With r2SCAN+rVV10, we obtain for NaCu3S2 (C2/m) (remark: without LO-TO splitting) a highest phonon wavenumber at q = 0 (without LO–TO splitting) of 331 cm⁻¹.
Calculations on ZrO2 (#137) with DFT-r2SCAN (remark: without LO-TO splitting) yield a highest phonon wavenumber at q = 0 (without LO–TO splitting) of 647 cm⁻¹. Experiment gives ZrO2 (P42/nmc) a highest zone-centre phonon of 648 cm⁻¹ (tetragonal, powder, Raman spectroscopy).
With r2SCAN+rVV10, we obtain for HgS (#62) (remark: without LO-TO splitting) a highest phonon wavenumber at q = 0 (without LO–TO splitting) of 341 cm⁻¹. In experiments on HgS (cinnabar, P3121), the highest zone-centre phonon is 347.6 cm⁻¹ (powder, Raman spectroscopy).
With r2SCAN+D4, we obtain for AlN2Cl3 (#186) (remark: without LO-TO splitting) a highest phonon wavenumber at q = 0 (without LO–TO splitting) of 2425 cm⁻¹.